With non-SCC DFTB+LJ (tight binding), we obtain for a two-dimensional crystal of MoS2 (uniaxially strained by +1.5% along a shortest lattice vector) (remark: without LO-TO splitting) a top optical phonon of 723 cm-1.
Calculations on monoclinic ordered Sn0.75Si0.75Ge0.5C in Cm (+3% biaxial strain parallel to (001)) with PET-OMAD-S (machine-learned potential) yield an energy relative to the unstrained cell of 19.13 meV/atom and a mean in-plane stress, positive in tension of 5.990 GPa.
Calculations on cubic Ni3Al in Fm-3m (under an applied pressure of 6 GPa) with EAM (force field) yield a lowest optical phonon at the zone centre (negative if imaginary) of 238.5 cm⁻¹.
With PET-OMat-S (machine-learned potential), we obtain for trigonal Ga2CS in P3m1 a lowest optical phonon at the zone centre (negative if imaginary) of 98.71 cm⁻¹.
Calculations on antiperovskite Co4N (nonmagnetic calculation) with r2SCAN meta-GGA yield a density of states within about 0.4 eV of the Fermi level of 2.119 states/eV per atom.
With LAK, we obtain for orthorhombic B5N3As2 in Imm2 (remark: doubtful: it includes the strain energy of another functional's geometry) an energy of formation of -0.18 eV/atom.
Calculations on MgSiO3 in C2/m (+2.25% uniaxial strain along [010], other dimensions held) with DFT (PBEsol) yield a calculated band gap of 4.06 eV. As measured, unstrained MgSiO3 (enstatite, Pbca) has a band gap of 8.8 eV (300 K, normal-incidence specular reflectance).
Calculations on orthorhombic ordered Ba0.5Sr0.5ZrO3 in Pmm2 with DFT (PBEsol) yield a mean electron mass of 0.57 m_e.
With DFT (PBEsol), we obtain for monoclinic InGaO3 in Cm (-1.6% biaxial strain parallel to (010)) a longest distance from In to its first shell of neighbours of 2.195 Å and a strain normal to the (010) plane of 1.090 %.
Calculations on tetragonal KLaZr2O6 in P4/mmm with MACE-MPA-0 (machine-learned potential) yield a volume of 14.5 Å³/atom.
Calculations on monoclinic CoNi3GeSi3 in Pm with DFT (PBEsol) yield a density of 6.763 g/cm³, a mean distance to the nearest neighbour of 2.266 Å, a lattice constant a of 5.148 Å, a lattice constant b of 3.302 Å, a lattice constant c of 5.660 Å and a β of the conventional cell of 90.10 °.
With MACE-MPA-0 (machine-learned potential), we obtain for monoclinic ordered KTa0.5Nb0.5O3 in Pm a volume of 13.4 Å³/atom.
Calculations on cubic Ni3Pt in Pm-3m (same cell size and shape as Ni3Fe) with DFT (PBEsol) yield a mean distance to the nearest neighbour of 2.466 Å and a mean distance from the Pt site to its 12 nearest neighbours of 2.466 Å.
With optB88-vdW, we obtain for rhombohedral YScO3 in R-3c (under an applied pressure of 3 GPa) a calculated band gap of 3.82 eV. Experimentally, YScO3 (amorphous) has a band gap of 6.0 eV (film).
Calculations on gamma-TiCu with DFT (PBE) yield a volume of 14.4 Å³/atom. Experimentally, it has a volume of 14.22 Å³/atom (diffraction).
Calculations on rhombohedral ordered Hg0.5Zn0.5Se in R3m (+2% equibiaxial strain in (0001), other strain components zero) with PET-OMat-S (machine-learned potential) yield an energy relative to the unstrained cell of 6.979 meV/atom and a mean in-plane stress, positive in tension of 1.965 GPa.
Calculations on RuCoNiSi6 in P3m1 (at 20 GPa) with DFT (PBE) yield a density of states within about 0.2 eV of the Fermi level of 0.306 states/eV per atom.
With r2SCAN meta-GGA, we obtain for trigonal Al6PAs3Sb2 in P3m1 a volume of 19.5 Å³/atom.
Calculations on rhombohedral ordered MgS0.5Se0.5 in R-3m with DFT (PBE) yield a hole mass (harmonic mean over directions) of 0.411 m_e.
With r2SCAN meta-GGA, we obtain for tetragonal GeBi2Se2Te2 in I-4m2 an energy of formation of -0.12 eV/atom.
With MACE-MPA-0 (machine-learned potential), we obtain for tetragonal Ti2IrCu in P4/mmm a shear modulus (Hill average) of 29.82 GPa, a Young's modulus (Hill average) of 84.05 GPa, an elastic constant C11 of 176.2 GPa, an elastic constant C12 of 157.3 GPa, an elastic constant C13 of 152.6 GPa and an elastic constant C33 of 150.4 GPa.
Calculations on cubic Ba2YNbO6 in Fm-3m (-2% biaxial strain parallel to (111)) with LAK yield a mean electron mass of 0.73 m_e.
With PET-OMAD-S (machine-learned potential), we obtain for hexagonal ordered Mo0.5W0.5N in P-6m2 (P-6m2 ordering, 12% unlike pairs) a volume of 9.9 Å³/atom.
Calculations on trigonal SnTaS4 in P3m1 with r²SCAN+D3(BJ) yield a density of states within about 0.2 eV of the Fermi level of 0.322 states/eV per atom.
Calculations on monoclinic OsIrSe4 in P2/m (under an applied pressure of 3 GPa) with rVV10 yield a volume of 20.3 Å³/atom.
With PBE+D3(BJ), we obtain for trigonal MgB2I8 in P-3m1 a lattice constant a of 7.555 Å, a lattice constant c of 8.685 Å, a density of 4.104 g/cm³ and a mean distance to the nearest neighbour of 2.307 Å.
Calculations on In2NAs in P-4m2 (on the lattice of In2NP) with HSE06 hybrid DFT yield a calculated band gap of 0.00 eV.
Calculations on a two-dimensional crystal of Bi2SeTe2 with r2SCAN meta-GGA yield an ionization energy of 5.67 eV.
With DFT (PBEsol), we obtain for cubic ZnN2O6 in Pa-3 (under uniaxial strain of +3% in the [111] direction, other dimensions fixed) a mean electron mass of 5.85 m_e.
With DFT-LDA, we obtain for β-GaS in P63/mmc (-2.25% biaxial strain in the (0001) plane, other dimensions held) an energy relative to the unstrained cell of 10.96 meV/atom and a mean in-plane stress, positive in tension of -3.966 GPa.
With GW (G₀W₀@PBE), we obtain for wurtzite MgS in P63mc (started as Cmc21) a calculated smallest direct gap of 5.129 eV.
With r²SCAN+rVV10, we obtain for monoclinic W3ReS2Se6 in Pm (+1.5% biaxial strain parallel to (001)) a density of states within about 0.4 eV of the Fermi level of 0.210 states/eV per atom.